Computed values

silica (SiO$_2$) (C2), $\mathrm{Se_{Si}}$ (site 4 of 4), 25% Se / LC-ωPBE / computed max. energy gap near E$_F$: 11.74 eV / computed HOMO-LUMO gap: 11.74 eV [expt.: undoped SiO2 (amorphous, fused silica): band gap 9.0 eV (298 K)]
chalcopyrite copper aluminum diselenide (I$\bar{4}$2d), $\mathrm{Zn_{Cu}}$, 1 in 10 / HSE06 / computed max. energy gap near E$_F$: 2.061 eV / computed HOMO-LUMO gap: 0.000 eV [expt.: undoped CuAlSe2 (chalcopyrite, I-42d): band gap 2.7 eV (298 K)]
Mg2RuH6 (Fm-3m) / vdW-DF-cx / computed max. energy gap near E$_F$: 3.100 eV / computed HOMO-LUMO gap: 3.100 eV
TaScSr$_2$O$_6$ (C2/m), $\mathrm{Ca_{Sr}}$, 1 in 6 / HSE06 / computed max. energy gap near E$_F$: 5.098 eV / computed HOMO-LUMO gap: 5.098 eV
InCdBr3 (Pnma), Se substituting for Br (2-fold site), 1 in 24 / HSE06 / computed max. energy gap near E$_F$: 1.326 eV / computed HOMO-LUMO gap: 1.326 eV / total spin moment m$_s$ of the cell: 1 μ_B / highest spin moment of any atom: 0.278 μ_B
tetragonal BaTiO3 (P4mm) / GW (G₀W₀@r²SCAN) / computed max. energy gap near E$_F$: 3.434 eV / computed HOMO-LUMO gap: 3.434 eV [expt.: band gap 3.2 eV]
PbTiBa$_2$O$_6$ (Fm$\bar{3}$m), $\mathrm{N_{O}}$, 1 in 18 / RS-DDH / computed max. energy gap near E$_F$: 0.693 eV / computed HOMO-LUMO gap: 0.000 eV / total spin moment m$_s$ of the cell: 1 μ_B / highest spin moment of any atom: 0.668 μ_B
HgCd$_2$S$_2$Te (I$\bar{4}$m2) / HSE06 / computed max. energy gap near E$_F$: 0.973 eV / computed HOMO-LUMO gap: 0.973 eV
ordered Cs$_{0.5}$K$_{0.5}$O (C2/c), $\mathrm{Ca_{K}}$, 1 in 8 / HSE06 (remark: doubtful: a hybrid seldom loses a moment, so this one has probably kept a false state from its start) / computed max. energy gap near E$_F$: 2.546 eV / computed HOMO-LUMO gap: 0.000 eV / total spin moment m$_s$ of the cell: 0.000 μ_B / highest spin moment of any atom: 0.000 μ_B
Pt$_3$NiCaO$_8$ (R$\bar{3}$m), neutral $\mathrm{Ni_{Pt}}$, 26-atom cell / r²SCAN+rVV10 (remark: doubtful) / computed max. energy gap near E$_F$: 0.551 eV
In2Al3Sb5 (I-4m2) / B1WC / computed max. energy gap near E$_F$: 1.268 eV / computed HOMO-LUMO gap: 1.268 eV
orthorhombic calcium metagermanate perovskite, $\mathrm{Te_{Ca}}$, 1 in 8 / HISS+SOC / computed max. energy gap near E$_F$: 2.997 eV / computed HOMO-LUMO gap: 1.302 eV
Ga$_2$In$_4$Se$_5$S (P3m1) / DD-r²SCANH / computed max. energy gap near E$_F$: 1.518 eV / computed HOMO-LUMO gap: 1.518 eV
zinc orthotitanate (Zn$_2$TiO$_4$) (P4$_3$22) / HSE06 / computed max. energy gap near E$_F$: 4.116 eV / computed HOMO-LUMO gap: 4.116 eV [expt.: Zn2TiO4 (cubic inverse spinel, Fd-3m): optical gap 3.56 eV (direct Tauc plot, phase assigned within multiphase powder, diffuse reflectance Tauc plot)]
Hf₂WIrO₈ (Cmmm), Bᵢ[0], 24-atom cell / r²SCANh / computed max. energy gap near E$_F$: 0.256 eV / computed HOMO-LUMO gap: 0.000 eV
WLa$_2$O$_6$ (P2$_1$/c) / HISS / computed max. energy gap near E$_F$: 5.528 eV / computed HOMO-LUMO gap: 5.528 eV
SnLiRbF$_6$ (P312), neutral $\mathrm{V_{F}}$, 27-atom cell / PBEsol / computed max. energy gap near E$_F$: 3.210 eV / computed HOMO-LUMO gap: 0.709 eV
PbNa$_2$I$_4$ (Cmmm), $\mathrm{Sb_{Pb}}$, 1 in 4 / r²SCAN+rVV10 / computed max. energy gap near E$_F$: 1.948 eV / computed HOMO-LUMO gap: 0.000 eV
K$_2$RbSbBr$_6$ (R3), $\mathrm{Cl_{Br}}$ (site 2 of 2), 1 in 18 / HSE06 / computed max. energy gap near E$_F$: 3.919 eV / computed HOMO-LUMO gap: 3.919 eV
orthorhombic MgGeN2 (Pna21), Zn substituting for Ge, 1 in 8 / HSE06 / computed max. energy gap near E$_F$: 2.582 eV / computed HOMO-LUMO gap: 1.052 eV / total spin moment m$_s$ of the cell: 2 μ_B / highest spin moment of any atom: 0.505 μ_B [expt.: MgGeN2 (Pna21): band gap 4.28 eV (film, optical transmittance)]
calcium metavanadate (CaV$_2$O$_6$) (C2/m) / DD-RSH-CAM / computed max. energy gap near E$_F$: 6.386 eV / computed HOMO-LUMO gap: 6.386 eV
Ge₆SSeTe₄ (P1), point defect Br_Se, 1 in 4 / LDA / computed max. energy gap near E$_F$: 0.347 eV / computed HOMO-LUMO gap: 0.000 eV
Cs2TlSb (P21/m), In substituting for Tl, 25% In / HISS / computed max. energy gap near E$_F$: 0.866 eV / computed HOMO-LUMO gap: 0.866 eV
tungsten tetrachloride (WCl$_4$) (C2/m) / OFR2 / computed max. energy gap near E$_F$: 0.821 eV / computed HOMO-LUMO gap: 0.274 eV